compound	space group	system	theory	remark	result	measured
B2NP	Pmn21, #31	-	GGA-PBEsol	-	polycrystalline transverse sound velocity 7.965 km/s; Debye temperature derived from elastic moduli 1274 K	-
Sn7Se2Te5	C2/m, #12	-	HSE	doubtful: it includes the strain energy of another functional's geometry	formation energy per atom -0.29 eV per atom	-
V2Rh3	Immm	at 12 GPa	GGA-PBEsol	-	lowest optical-branch frequency at the BZ center (negative for an imaginary mode) 101.3 1/cm	-
Tl2At3	I41/amd	-	GGA-PBEsol	-	cell volume per atom 39.4 A^3/atom	-
PtAu2Zn	P4mm, #99	in the NiAu2Zn lattice	GGA-PBEsol	-	room-temperature resistivity 3.9 μΩ cm	-
HgTe	F-43m	+1% uniaxial strain along [111]	GGA-PBEsol	without LO-TO splitting	highest Γ-point phonon frequency 109 1/cm	HgTe (zinc blende, F-43m): highest zone-centre phonon = 116 cm⁻¹ (film, 1.5 K, resonant Raman scattering)
MgAlGaO4	Imma, #74	-	GW (G0W0 from HSE06)	-	calculated band gap Eg 6.55 eV	-
RhAu2Zn3	P4/mmm, #123	in the RhNi2Zn3 lattice	r²SCAN	-	DOS within ~0.2 eV of EF 0.270 states/eV per atom; free-carrier plasma energy averaged over all directions 7.374 eV; ωp (basal plane) 7.623 eV; ħω_p,c 6.849 eV; direction-averaged ρλ 9.157 10⁻¹⁶ Ω m²; bulk resistivity × MFP, basal plane 8.814 10⁻¹⁶ Ω m²	-
MgGa2Se4 (magnesium gallium selenide)	P-42m, #111	-	r²SCAN	-	formation energy per atom -0.92 eV per atom	-
In2Ga2P3As	R3m, #160	-	DFT-LDA	doubtful: it includes the strain energy of another functional's geometry	formation energy per atom -0.27 eV per atom	-
TiMo2VSi4	Pmm2, #25	-	GGA-PBEsol	-	cell volume per atom 13.9 A^3/atom	-
Sc2Mn2Ni3Ru	Fmmm, #69	-	HSE	-	net magnetization 1.26 μB/atom	-